Computed values

DFT-r2SCAN gives Mg₂WO₅ [Cmcm] a V/N of 12.0 A^3/atom.

DFT-PBEsol predicts that CsHg [Pm3̄m] has a V/N of 42.9 A^3/atom.

Experimentally, C14H12O8S4 (P-1) at ambient pressure has a volume of 11.43 Å³/atom (100 K, diffraction). r²SCAN+D3(BJ) predicts that C₁₄H₁₂O₈S₄ [P1̄] (P = 1.5 GPa) has a V/N of 10.0 A^3/atom.

DFT-r2SCAN predicts that GaAlSbAs [Pmm2] has a median optical transition energy of 3.946 eV.

DFT-PBEsol gives CaPt₄In₂Sn [R3̄m] an electronic DOS in a window of about ±0.2 eV centered on the Fermi energy of 0.375 states/eV per atom.

MS2 gives C12H18Cd2Cl4N6Se2 [P-1] (remark: doubtful: it includes the strain energy of another functional's geometry) an E_form of -0.22 eV per atom.

PET-OMat-S (machine-learned potential) gives SrAu₄Sn [F4̄3m] a bulk modulus B_0 of 77 GPa.

MACE-MPA-0 (machine-learned potential) predicts that BiCuO₂ [R3̄m] has a V/N of 17.4 A^3/atom.

As measured, unstrained C24H56BiI9N4 (P-1) has an optical gap of 1.58 eV (absorption onset). HISS gives C₂₄H₅₆BiI₉N₄ [P1̄] (+3% strain along the [010] axis, no transverse cell relaxation) a calculated bandgap energy of 3.17 eV.

SevenNet-l3i5 (machine-learned potential) gives CuAlSSe [I212121] (+2% biaxial strain in the (010) plane) a V/N of 20.7 A^3/atom.

PET-OMat-S (machine-learned potential) gives UPd₂Sn₃ [P6/mmm] (remark: not the ground state) a C44 of 16.44 GPa, a VRH Poisson's ratio of 0.377, an isotropic aggregate V_P of 3.346 km/s, a polycrystalline shear wave velocity of 1.487 km/s and an elastic Debye temperature θ_D of 176.4 K.

DFT-HSE06 predicts that CdMg₃O₄ [R3̄m] has a calculated bandgap energy of 3.88 eV.

DFT-r2SCAN predicts that LaAgOSe [P4/nmm] has a calculated minimum direct band gap of 1.664 eV.

DFT-PBEsol predicts that Ag2CdSnSTe3 [Cc] has a V/N of 30.2 A^3/atom.

DFT (LDA) gives PdPt₄ [C2/m] an electronic DOS in a window of about ±0.2 eV centered on the Fermi energy of 1.898 states/eV per atom.

HSE06+D3 predicts that C10H7Sb3 [P-1] has a unit-cell edge length a of 7.838 Å, a b-axis lattice constant of 8.333 Å, a c-axis length of 10.89 Å, a mass density of 2.534 g/cc and an average nearest-neighbor distance of 1.348 Å.

r²SCAN+rVV10 predicts that Ta₂GeSeTe [P3m1] has a calculated bandgap energy of 0.00 eV.

MACE-MPA-0 (machine-learned potential) predicts that MgHf₂N [R3m] has a wavenumber of the lowest-lying optical phonon at the Brillouin zone centre (negative if imaginary) of 83.57 cm⁻¹.

HSE06+D3 predicts that C₄H₆N₂Se₃ [P2₁/c] has a calculated minimum direct band gap of 3.266 eV and a hole effective mass m_h* harmonically averaged over directions of 4.564 m_e.

HSE06+D3 predicts that C6H2B2Cl2Se4 [P-1] (at 2 GPa) has a calculated minimum direct band gap of 3.795 eV.

DFT-HSE06 gives RuAl₃ [P6₃/mmc] an electronic DOS in a window of about ±0.2 eV centered on the Fermi energy of 0.203 states/eV per atom.

rev-vdW-DF2 predicts that Zn₄S₂SeTe [P3m1] (under uniaxial strain of -2% in the [0001] direction) (remark: doubtful: the gap is so narrow that the bands may be inverted) has an electron effective mass of 0.12 m_e.

DFT-PBEsol gives Rb₂UO₄ [I4/mmm] a V/N of 18.6 A^3/atom.

DFT-r2SCAN predicts that Sr₂YBiO₂Te₃ [Cm] has a hole effective mass m_h* harmonically averaged over directions of 0.575 m_e.

HSE12 predicts that Ge4SeTe3 [Cm] (-2.4% biaxial strain in the (001) plane) has a calculated bandgap energy of 0.70 eV.

DFT-PBEsol gives KAg2PCl6 [R3] (+2% biaxial strain in the (0001) plane) (remark: doubtful) a hole effective mass m_h* harmonically averaged over directions of 2.485 m_e.

DFT-HSE06 gives Ni₃Mo₂Al [P4/mmm] an E_form of -0.11 eV per atom.

DFT-PBEsol predicts that BaSr₃Ca₄Bi₄S₂ [Amm2] has a calculated bandgap energy of 0.64 eV.

DFT-r2SCAN predicts that Ag₂HgSnS₂Se₂ [P1] has a V/N of 26.3 A^3/atom.

PET-OMAD-S+D3(BJ) (machine-learned potential) gives AgH₄WNTe₄ [I4̄] a V/N of 19.3 A^3/atom.

DFT-r2SCAN gives MnPtCu₂ [I4/mmm] (ferromagnetic alignment) a calculated bandgap energy of 0.00 eV.

revM11 gives MgCd₂Cl₆ [C2/m] (constrained to the MgZn₂Cl₆ lattice) a calculated bandgap energy of 10.70 eV.